At the DFT-PBEsol level, Cd5S4Se [R3m, rhombohedral] (-1.6% biaxial strain parallel to (10-10)) (remark: doubtful: the differences between the cells may be largely numerical noise or rounding) shows a hole mass (harmonic mean over directions) of 0.284 m_e.
According to DFT (LDA), IrNa4O4 [I4/m, tetragonal] (-3.6% [110] uniaxial strain) has a calculated band gap of 0.17 eV.
According to DFT-HSE06, CdHgS2 [P-4m2, tetragonal] has a calculated band gap of 1.16 eV.
According to PW91, HgMgS5Zn3 [R3m, rhombohedral] has an elastic Debye temperature of 270.3 K.
According to DFT-PBE, silica [C2/c, monoclinic] (-3% [001] uniaxial strain) has a lattice constant a of 9.020 Å, a lattice constant b of 4.968 Å, a lattice constant c of 8.689 Å, a density of 2.205 g/cm³, a mean distance to the nearest neighbour of 1.619 Å and a shortest distance from O to its first shell of neighbours of 1.612 Å. Measurements on unstrained SiO2 (amorphous, fused quartz glass) find a density of 2.2 g/cm³ (293 K).
At the DFT (LDA) level, CaZnO2 [P3m1] (-4.5% biaxial strain in the (11-20) plane) shows a lowest optical phonon at the zone centre (negative if imaginary) of 108.7 cm⁻¹, a mean electronic relative permittivity of 4.288 and a long-wavelength refractive index (mean over directions) of 2.071.
According to PBEsol+SOC, AuSn2 [Fm-3m, cubic] (keeping the IrSn2 lattice) (remark: doubtful) has a mean Fermi velocity of 9.224 10⁵ m/s.
At the PET-OMat-S (machine-learned potential) level, Co6TaW [P4/mmm, tetragonal] shows an energy of formation of -0.15 eV per atom.
According to PET-OMat-S (machine-learned potential), NaOTl [P6_3mc, hexagonal] (-0.5% biaxial strain parallel to (0001)) has an energy relative to the unstrained cell of 0.262 meV/atom and a mean in-plane stress, positive in tension of -0.399 GPa.
At the PET-MAD-S 1.6 (machine-learned potential) level, CdMgSe2 [P3m1, trigonal] (keeping the MgCdS2 lattice) shows a lowest optical phonon at the zone centre (negative if imaginary) of 23.07 cm⁻¹.
According to PBE+D3(BJ), VMoS3Se [P3m1] (on the lattice of NbMoS3Se) has a net moment of 0.14 μB per atom.
According to vdW-DF-cx, GaInSc2Se6 [R3, rhombohedral] has a lowest optical phonon at the zone centre (negative if imaginary) of 58.15 cm⁻¹.
At the DFT-PBEsol level, GaInN2 [Cm, monoclinic] shows a lowest optical phonon at the zone centre (negative if imaginary) of 87.53 cm⁻¹.
At the DFT-PBEsol level, C4GeSi3Sn2 [Cm, monoclinic] (remark: doubtful: it relaxed to a cell whose proportions differ from the given one's by over 8%) shows an energy of formation of 0.45 eV per atom.
At the PBE0@PBE level, chalcopyrite zinc silicon arsenide shows a calculated band gap of 2.37 eV. Experimentally, it has a band gap of 1.7 eV (chalcopyrite, 298 K).
According to DFT-r2SCAN, Hg4SeTe3 [P-43m, cubic] (-3.6% [111] uniaxial strain) (remark: without LO-TO splitting) has a top optical phonon of 154 cm⁻¹.
At the DFT (LDA) level, wurtzite GaN [P63mc] shows a volume of 11.2 Å³ per atom. Measurements on GaN (P63mc) find a volume of 11.52 Å³/atom (diffraction).
At the DFT-PBE level, CaO6Sn2Sr [P4/mmm, tetragonal] shows a volume of 13.7 Å³ per atom.
According to DFT-PBEsol, Ge2HfRu2Sr [Pmn2_1, orthorhombic] (+2% [010] uniaxial strain, lateral dimensions fixed) has a density of states within about 0.4 eV of the Fermi level of 0.608 states/eV per atom.
According to DFT-PBEsol, ZrVN2 [R-3m] has a lowest optical phonon at the zone centre (negative if imaginary) of 162.9 cm⁻¹.
At the DFT-PBEsol level, Cd4SSe2Te [C2/m, monoclinic] shows a density of states within about 0.2 eV of the Fermi level of 0.164 states/eV per atom.
At the DFT (LDA) level, Y3Sc4N7 [R-3m] (R-3m order with 29% unlike pairs) (remark: doubtful: it includes the strain energy of another functional's geometry) shows an energy relative to the R3m order of -0.158 meV/atom.
At the DFT-PBEsol level, AgCuGa2Se4 [I-4] (at 3 GPa) shows a change in volume of -3.992 %.
According to PET-OMat-S+D3(BJ) (machine-learned potential), Mo2O11TaV [R3m, rhombohedral] has a volume of 15.1 Å³ per atom.